| Crystal | Symmetry | Case | Functional | Remark | Result | expt. |
|---|---|---|---|---|---|---|
| cubic CdRh2O4 | Fd-3m, no. 227 | neutral Rh antisite on the Cd site (Rh_Cd), supercell of 28 atoms | vdW-DF-cx | - | calculated largest eigenvalue gap in the neighborhood of the Fermi level 0.231 eV; calculated energy of the lowest unoccupied state relative to the highest occupied state 0.231 eV | - |
| cubic WCr4Ga | F-43m, no. 216 | Cd-on-Ga substitution (Cd_Ga), on 1 of 4 sublattice sites | MS2 | doubtful: it includes the strain energy of another functional's geometry | ΔE_sub 1.24 eV | - |
| rhombohedral La3P2 | R-3m, no. 166 | neutral missing P atom (V_P), P-rich case, periodic cell with 35 atoms | HSE06 hybrid DFT | doubtful: it includes the strain energy of another functional's geometry | formation enthalpy 4.20 eV | - |
| rhombohedral Bi7Sb | R3m, no. 160 | - | PET-OMAD-S (machine-learned potential) | - | ΔH_f 0.00 eV/atom | - |
| tetragonal Co2Ni3Si10 | I4/mmm, no. 139 | - | DFT-LDA | - | density of electronic states g(E) within roughly 0.4 eV on either side of the Fermi level 0.184 states/eV per atom | - |
| Fe2AlB2 | Cmmm | - | rMS-RPBEl | - | net spin moment 0.58 μB/atom | saturation moment per atom 0.48 μB (2 K, saturation magnetisation) |
| InNbO4 | P2/c | (010) surface, 5.8 Å film | HSE06 hybrid DFT | - | E_vac − E_CBM 3.52 eV | - |
| cubic Yb4Rh7Sb6 | Im-3m, no. 229 | Pb-on-Sb substitution (Pb_Sb), on 1 of 24 sublattice sites | optB86b-vdW | - | density of electronic states g(E) within roughly 0.4 eV on either side of the Fermi level 0.402 states/eV per atom | - |